[SCAN] orthorhombic FrPdH2 (Cmcm, no. 63) (remark: doubtful: it includes the strain energy of another functional's geometry): formation energy per atom = -0.33 eV per atom
[r²SCAN+rVV10] orthorhombic Ga2AlBi3 (Pmm2, no. 25) (remark: doubtful: it includes the strain energy of another functional's geometry): formation energy per atom = 0.04 eV per atom
[rSCAN] tetragonal Cs2BaCl2Br2 (I4/mmm, no. 139) (remark: doubtful: it includes the strain energy of another functional's geometry): formation energy per atom = -2.36 eV per atom
[r2SCAN meta-GGA] L10 PdCu (P4/mmm): formation energy per atom = -0.13 eV per atom; vs expt.: PdCu (Pm-3m): formation enthalpy -25.3 kJ/mol
[OFR2] BaLu2As2 (I4/mmm): formation energy per atom = -1.04 eV per atom
[r²SCAN+SOC] YLuAl6 (P-6m2): formation energy per atom = -0.45 eV per atom
[r²SCAN+SOC] BaPtPb3 (I4mm): formation energy per atom = -0.57 eV per atom
[r2SCAN meta-GGA] tetragonal TaZnAl2 (I-4m2, no. 119): formation energy per atom = -0.22 eV per atom
[HSE06 hybrid DFT] tetragonal IrNiPb4 (P4/mmm, no. 123): formation energy per atom = 0.09 eV per atom
[GGA-PBEsol] orthorhombic Mg2HgZnTe2Se2 (Pmm2, no. 25): formation energy per atom = -0.65 eV per atom
[DFT-LDA] rhombohedral GaAl2BAs4 (R3m, no. 160): formation energy per atom = -0.18 eV per atom
[r2SCAN meta-GGA] hexagonal Sc2PBi (P63/mmc, no. 194): formation energy per atom = -1.26 eV per atom
[PET-OMat-S (machine-learned potential)] tetragonal Au4Cu2Ga (I4/mmm, no. 139) (remark: doubtful: it relaxed to a cell whose proportions differ from the given one's by over 8%): formation energy per atom = -0.07 eV per atom
[PET-OMat-S (machine-learned potential)] rhombohedral V2AlC (R-3m, no. 166): formation energy per atom = -0.48 eV per atom; vs expt.: V2AlC (P63/mmc): formation enthalpy -0.488 eV per atom (give or take 0.037, at 298 K, from a reaction's equilibrium temperature)
[r2SCAN meta-GGA] trigonal Mo3Ta2NbC6 (P-3m1, no. 164): formation energy per atom = -0.32 eV per atom
[SCAN+rVV10] PbFCl-type LaSeF: formation energy per atom = -3.37 eV per atom